First-principles data

compound, space group, case, functional, volume per atom [Å3/atom], lab value
Cs3KBeSe3, P31c, -, r2SCAN+rVV10, 35.8, -
Fe6Ge2P, P-62m, -, DFT-PBE, 12.1, -
Li2YScO4, P21/m, -, DFT (r2SCAN), 11.3, -
NbRuGe, Pnma, no spin, DFT (r2SCAN), 15.5, -
FeSbF8, Cmme, -, DFT-PBE, 18.2, -
U3Sb2As3, I4/mmm, -, r2SCAN+rVV10, 24.9, -
K2CuVS4, Fddd, -, r2SCAN+rVV10, 23.9, -
LaCoGe, I4_1md, -, DFT (r2SCAN), 21.9, LaCoGe (P4/nmm): volume = 20.60 Å³/atom (diffraction)
L12 Ni3Pt, Pm-3m, -, DFT (r2SCAN), 11.9, -
K3GdCu2S4, R-3m, -, DFT (r2SCAN), 23.4, -
CaGdB8, Cmmm, -, DFT (r2SCAN), 10.3, -
HoLuPt, P-62m, -, DFT-PBE, 24.1, -
LiYRh2, Fm-3m, -, DFT-PBE, 16.6, -
AcOBr, P4/nmm, -, rev-vdW-DF2, 23.0, volume = 22.62 Å³/atom (diffraction)
ErIr3B2, P6/mmm, -, DFT-PBE, 13.5, ErIr3B2 (C2/m): volume = 13.11 Å³/atom (diffraction)
antiperovskite Mg3BiN, -, -, DFT (r2SCAN), 17.0, -
LaNiBi2, P2_1/m, -, DFT (r2SCAN), 26.4, -
RbCu4S4, I4/m, -, DFT (r2SCAN), 19.0, -
Cs4NaNi3O8, Amm2, -, DFT (r2SCAN), 22.8, -
Pt2B, Imm2, no spin, DFT (r2SCAN), 13.3, -
Lu3Ni2TaO9, Cc, -, r2SCAN+U, 12.4, -
Th3Pt3As4, Imm2, -, r2SCAN+rVV10, 22.0, -
Sr2SiSe4, Ama2, -, HSEsol, 27.8, -
Ti7N3, R-3m, -, DFT (r2SCAN), 12.9, -
KCo2ScS4, P-3m1, -, DFT (r2SCAN), 20.7, -
Ni3V2O8, P2_1/c, -, DFT (r2SCAN), 11.1, "Ni3V2O8 (Cmce): volume = 10.70 Å³/atom (299 K, diffraction)"
LiOH·2H2O, Ama2, -, r2SCAN+rVV10, 7.7, -
full-Heusler Fe2TaGa, -, -, DFT (r2SCAN), 13.3, -
Li7N2F, R-3m, -, DFT (r2SCAN), 10.3, -
Rh3Be5, I4/mmm, -, DFT-PBE, 10.2, -
LiCrTeS, I4_1md, -, DFT-PBE, 19.1, -
Li5CuO4, C2/m, -, DFT (r2SCAN), 9.5, -